Within rVV10, patrónite (vanadium tetrasulfide) is found to have a volume of 21.0 Å³/atom. As measured, VS4 (C2/c) has a volume of 20.99 Å³/atom (diffraction).